| Crystal | Space group | Theory | Remark | Result | expt. |
|---|---|---|---|---|---|
| WFe4Rh | F-43m | r²SCAN | - | cell volume per atom 12.5 Å^3/atom | - |
| Au4InSn2Bi | I4/mmm, No. 139 | r²SCAN | - | elastic modulus c11 146 GPa; elastic modulus c12 45.1 GPa; elastic modulus c13 43.2 GPa; elastic modulus c33 157 GPa; elastic modulus c44 0.6 GPa; elastic modulus c66 1.2 GPa | - |
| RbNa2Np3S8 | Cm, No. 8 | r2SCAN+rVV10 | - | E_hull 150 meV per atom; cohesion energy 4.60 eV atom⁻¹; density 4.58 g/cm^3; ΔH_f (incl. SOC) -1.572 eV atom⁻¹ | - |
| NiIrS4 | P21/c, No. 14 | r²SCAN | - | Ni-site μ_spin magnitude (incl. SOC) 1.25 Bohr magnetons | - |
| FrCoTiOF5 | Imma, No. 74 | r2SCAN+U | - | maximum spin moment within an atomic sphere 2.63 Bohr magnetons; energy of the most stable non-altermagnetic spin configuration with respect to the most stable altermagnetic one -0.4 meV per magnetic atom | - |
| SrCu2Ge | P63/mmc, No. 194 | HSE06 | - | calculated energy band gap 0.00 eV | - |
| BiMnCr2O8 | Cmmm, No. 65 | r2SCAN+U | metallic, and in good metals electrons carry most of the heat | bulk modulus divided by modulus of rigidity 2.09; longitudinal acoustic velocity 7.27 km/s; transverse speed of sound 3.93 km/s; Debye sound velocity v_D 4.38 km/s; Debye temperature T_D 595 K; κ_min 1.8 W/(m·K) | - |
| Hf3Fe2In3 | P-62m, No. 189 | r²SCAN | - | ħω_p (intraband, unscreened) 3.24 eV; minimum principal-axis bare plasma energy ħω_p,min 2.38 eV; lowest-energy plasmon 14.55 eV; solar absorptance at zero transmittance 44 %; luminous transmittance of a 10 nm thick film 25 %; hyperbolic bandwidth 0.00 eV | - |
| CoCu | R-3m, No. 166 | r²SCAN | - | optical dielectric constant (real part, 633 nm) -15; imaginary permittivity ε″ at 633 nm 20 | - |
| Ta2W | P-3m1, No. 164 | r²SCAN | - | reflectance at 450 nm 49 %; reflectance at 550 nm 50 %; reflectance at 633 nm 52 %; reflectance at 650 nm 52 % | - |
| CaMg2Br6 | C2/m, No. 12 | r2SCAN+rVV10 | - | average Bader volume of Ca 13.3 Å³; average Bader volume of Mg 6.0 Å³; average Bader volume of Br 38.3 Å³ | - |
| C2H6O6P2Pu | P21/c | r2SCAN+rVV10 | - | formation enthalpy -1.56 eV atom⁻¹ | - |
| Nb3Ru | Fm-3m, No. 225 | r²SCAN | - | Nb 4d projected DOS at the Fermi level (states/eV per Nb atom) 0.48; Ru 4d projected DOS at the Fermi level (states/eV per Ru atom) 0.54 | - |
| ZrTa2Ru | Immm, No. 71 | r²SCAN | - | Im ε_inter at ħω = 0.5 eV 25; Im ε_inter at ħω = 0.75 eV 19; Im ε_inter at ħω = 1 eV 28; Im ε_inter at ħω = 1.25 eV 32; Im ε_inter at ħω = 1.5 eV 34; Im ε_inter at ħω = 2 eV 35 | - |
| barium trisulfide | Aea2, No. 41 | HSE06 | - | calculated energy band gap 2.11 eV | BaS3 (P-421m): band gap = 2.51 eV (nanostructure, diffuse reflectance) |
| FeAsSe | P21, No. 4 | r²SCAN | - | m_h* (14° from a) 2.2 m_0; hole mass along the b-axis 3.1 m_0; hole effective mass at 14° from the c* axis 7.2 m_0 | - |